Simulation summary

crystal, space group, theory, result, lab value
BiO4Ta, Cmmm, optB88-vdW, computed lowest direct band-gap energy E_dir 1.781 eV, "BiO4Ta (P-1): band gap 2.77 eV (powder, UV-visible diffuse reflectance)"
Be4S7SeZn4, P3m1, PBE, formation energy from the elements -0.85 eV atom⁻¹, -
Bi2O6RuSc, R3, SevenNet-l3i5 (machine-learned potential), lowest q = 0 optical phonon frequency ν_opt (minus sign if imaginary) 75.45 cm⁻¹, -
Al5As4P, R3m, PBEsol, volume 22.4 Å³ per atom, -